When MgPt [P-6m2] is calculated with GGA-PBEsol (remark: without LO-TO splitting), the highest-frequency Γ mode without LO–TO splitting is 306 cm⁻¹.
Experiment gives ZnTe (F-43m) a thermal conductivity of 18 W/(m K) (300 K). We ran PET-OMat-S (machine-learned potential) on zinc telluride and found that its κ_l,avg (300 K) is 14.30 W/mK and its isotropic average of the lattice thermal conductivity tensor at 300 K in the absence of isotopic disorder is 14.73 W/mK.
In experiments on Cr (Im-3m), the shear modulus is 115 GPa (polycrystal, 298 K), the Young's modulus is 280 GPa (293 K), the C11 is 350 GPa (bcc, single crystal, 298 K) and the C12 is 67.8 GPa (single crystal, 300 K). We ran GGA-PBEsol on bcc chromium metal and found that its density of electronic states g(E) within roughly 0.2 eV on either side of the Fermi level is 0.688 states/eV per atom, its mean Fermi speed is 5.404 10⁵ m/s, its shear modulus (VRH average) is 133.2 GPa, its VRH Young's modulus is 345.6 GPa, its elastic stiffness coefficient c11 is 540.5 GPa and its elastic stiffness coefficient c12 is 156.9 GPa.
Experimentally, unstrained CdS (P63mc) has a transverse speed of sound of 1.79 km/s and a Debye temperature of 215 K (from elastic constants, low-temperature limit, T = 0). Experimentally, unstrained CdS (wurtzite, P63mc) has a longitudinal speed of sound of 4.24 km/s. We ran GGA-PBEsol on zinc blende cadmium sulphide (+0.75% biaxial strain in the (110) plane) and found that its longitudinal acoustic velocity (polycrystalline average) is 4.160 km/s, its transverse sound velocity v_t of the polycrystalline aggregate is 1.923 km/s and its θ_D from the mean sound velocity is 220.9 K.
Experiment gives BAs (F-43m) a volume of 13.63 Å³/atom (diffraction). We ran GGA-PBEsol on cubic boron arsenide and found that its volume is 13.7 Å³/atom.
When rock salt cadmium(II) oxide (+2.4% uniaxial strain along [111], other dimensions held) is calculated with r²SCAN, the strain-induced change in total energy is 5.026 meV atom⁻¹, the uniaxial tensile stress (negative in compression) is 5.093 GPa and the density of electronic states g(E) within roughly 0.2 eV on either side of the Fermi level is 0.014 states/eV per atom.
When ordered In0.5Al0.5N [No. 160] is calculated with GGA-PBEsol, the length of lattice vector a is 3.301 Å, the cell parameter along the c axis is 16.39 Å, the theoretical density is 5.468 g/cm^3, the mean nearest-neighbor separation is 1.951 Å, the shortest N–neighbor distance in the first coordination shell is 1.861 Å and the maximum distance from N to its first-shell neighbors is 2.174 Å.
We ran GGA-PBEsol on hexagonal cadmium selenide (at 2 GPa) and found that its lowest optical-branch frequency at the BZ center (negative for an imaginary mode) is 24.72 cm⁻¹.
In the lab, Cu2O (Pn-3m) at ambient pressure shows a density of 6 g/cm³ (293 to 298 K). In the lab, Cu2O (cubic, Pn-3m) at ambient pressure shows a = 4.26 Å. When cuprite (copper(I) oxide) (at 5 GPa) is calculated with GGA-PBEsol, the length of lattice vector a is 4.182 Å, the theoretical density is 6.495 g/cm^3, the mean nearest-neighbor separation is 1.811 Å, the shortest O–neighbor distance in the first coordination shell is 1.811 Å, the maximum distance from O to its first-shell neighbors is 1.811 Å and the relative change in volume ΔV/V_0 is -3.462 %.
When W (Im-3m) is measured, the product of resistivity and mean free path is 10.1 10⁻¹⁶ Ω m² (film, by Fuchs' model, Fuchs-Sondheimer fit of resistivity against thickness). When unstrained W (Im-3m) is measured, the plasma energy is 6.41 eV (Drude fit by eye to infrared optical constants) and the plasma energy is 7 eV (infrared surface-wave interferometry). When tungsten (-3% biaxial strain in the (001) plane, other dimensions held) is calculated with LDA, the density of electronic states g(E) within roughly 0.2 eV on either side of the Fermi level is 0.473 states/eV per atom, the mean Fermi speed is 8.840 10⁵ m/s, the orientationally averaged unscreened plasma frequency is 8.718 eV, the free-carrier plasma energy in the ab plane is 8.790 eV, the c-axis Drude plasma frequency is 8.574 eV and the directionally averaged resistivity–mean free path product is 6.667 10⁻¹⁶ Ω m².
We ran GGA-PBEsol on sodium hydrogen difluoride [No. 166] (at 6 GPa) and found that its relative change in volume ΔV/V_0 is -13.03 %.
When 2H-silicon carbide (at 20 GPa) is calculated with GGA-PBEsol, the relative change in volume ΔV/V_0 is -7.442 %.